First-principles data

Within AM05, TaMo2C3 (#187) is found to have a D(E) averaged from about 0.4 eV below to about 0.4 eV above EF of 0.400 states/eV per atom.

In2AlPAs2 (P3m1) was studied in PET-MAD-S 1.6 (machine-learned potential), where its bulk modulus equals 64 GPa.

Within HSE, WMoS3Se (R3m) is found to have a computed electronic band gap of 1.43 eV.

Within mBEEF, LiAuTe (F-43m) is found to have a D(E) averaged from about 0.2 eV below to about 0.2 eV above EF of 0.047 states/eV per atom.

Within r²SCAN, Ni2AuZn3 (#123) is found to have a D(E) averaged from about 0.2 eV below to about 0.2 eV above EF of 0.378 states/eV per atom.

Within HSE, MgRuPtAl (#216) is found to have a computed electronic band gap of 0.00 eV.

Ag2CuGeS4 (#82) was studied in vdW-DF2, where its average volume per atom equals 24.0 A^3/atom.

FeB-type MnB (Pnma) (+2% biaxial strain in the (100) plane) was studied in r²SCAN, where its D(E) averaged from about 0.2 eV below to about 0.2 eV above EF equals 0.213 states/eV per atom, its spin polarisation of the electronic states near the Fermi level equals -18.89 %, its highest spin magnetic moment among all atomic sites equals 2.238 μ_B, its strain-induced change in total energy equals 11.08 meV atom⁻¹ and its average in-plane stress (σxx + σyy)/2 (tensile > 0) equals 10.38 GPa.

Al4PAsSb2 (#38) was studied in r²SCAN, where its average volume per atom equals 25.4 A^3/atom.

TiPt2Ni (#139) was studied in HSE, where its D(E) averaged from about 0.2 eV below to about 0.2 eV above EF equals 0.349 states/eV per atom and its mean Fermi speed equals 5.215 10⁵ m/s.

Within GGA-PBEsol, TiY3N4 (#6) (remark: without LO-TO splitting) is found to have a highest phonon wavenumber at q = 0 (without LO–TO splitting) of 567 1/cm.

GaNbO4 (C2/m) (+4.5% biaxial strain in the (010) plane) was studied in GGA-PBEsol, where its strain-induced change in total energy equals 39.77 meV atom⁻¹ and its average in-plane stress (σxx + σyy)/2 (tensile > 0) equals 9.923 GPa.

Within DFT-LDA, Nb4C3N (#65) (constrained to the Hf4C3N lattice) is found to have a D(E) averaged from about 0.2 eV below to about 0.2 eV above EF of 0.307 states/eV per atom.

ZrTiC2 (#59) was studied in SG4, where its heat of formation equals -0.84 eV atom⁻¹.

Ba2LaRuO6 (#2) (under biaxial strain of +1% in the (100) plane, other dimensions fixed) was studied in GGA-PBEsol (remark: not the ground state), where its magnetization M equals 0.30 μB/atom.

Within HISS, Lu2C3N6 (#155) ((10-10) biaxial strain, ε = +0.75%) is found to have a computed electronic band gap of 5.46 eV.

Within PET-MAD-S 1.6 (machine-learned potential), CaAg2SnSe4 (#82) is found to have a heat of formation of -0.72 eV atom⁻¹.

ZnCdAt4 (#82) (1/1 superlattice) was studied in rev-vdW-DF2, where its conduction-band effective mass equals 0.18 m_e.

Within mTASK, Ag2AlInSeS3 (#1) is found to have a conduction-band effective mass of 0.26 m_e.

Li2GaBS4 (#82) was studied in PET-OMat-S (machine-learned potential), where its elastic constant C44 equals 41.66 GPa, its ν (Hill average) equals 0.278, its longitudinal sound speed in the polycrystalline material equals 5.875 km s⁻¹, its aggregate shear-wave velocity VS equals 3.258 km s⁻¹ and its ΘD (elastic) equals 414.5 K.

Measurements on ZnS (P63mc) find a band gap of 3.84 eV (6H). Within GGA-PBEsol, 6H-ZnS (#186) is found to have a computed min. direct gap of 2.108 eV.

TaNiSi (F-43m) was studied in AM05 (remark: without LO-TO splitting), where its highest phonon wavenumber at q = 0 (without LO–TO splitting) equals 320 1/cm.

GdIr2Ga2 (I4/mmm) (-2% uniaxial strain along [001]) was studied in r²SCAN (remark: without LO-TO splitting), where its highest phonon wavenumber at q = 0 (without LO–TO splitting) equals 272 1/cm.

ScInGaAl (#47) was studied in TM, where its heat of formation equals -0.43 eV atom⁻¹.

RhGa2 (#140) was studied in PET-OMAD-S (machine-learned potential), where its bulk modulus equals 100 GPa.

YGa3N4 (#25) (constrained to the InGa3N4 lattice) was studied in GGA-PBEsol (remark: without LO-TO splitting), where its highest phonon wavenumber at q = 0 (without LO–TO splitting) equals 703 1/cm.

NbNi (#123) was studied in HSE, where its D(E) averaged from about 0.2 eV below to about 0.2 eV above EF equals 0.667 states/eV per atom, its mean Fermi speed equals 5.904 10⁵ m/s, its elastic constant C11 equals 293.6 GPa, its elastic constant C12 equals 168.4 GPa, its elastic constant C13 equals 152.7 GPa and its elastic constant C33 equals 309.9 GPa.

Within MACE-MPA-0 (machine-learned potential), NiAuIn2 (#123) (under an applied pressure of 10 GPa) is found to have an average volume per atom of 16.6 A^3/atom.

NiN (#216) was studied in GGA-PBEsol (remark: without LO-TO splitting), where its highest phonon wavenumber at q = 0 (without LO–TO splitting) equals 556 1/cm.

LaYPd2 (#123) (constrained to the LaYAg2 lattice) was studied in HSE, where its computed electronic band gap equals 0.00 eV.

Measurements on unstrained BaMoO4 (I41/a) find a volume of 16.67 Å³/atom (298 K, diffraction). scheelite-type BaMoO4 (uniaxial strain ∥ [100]: +0.8%) was studied in SevenNet-0 (machine-learned potential), where its average volume per atom equals 17.6 A^3/atom.

Within HSE, MgCdHgMnO4 (Cm) (remark: not the ground state) is found to have a computed electronic band gap of 0.00 eV.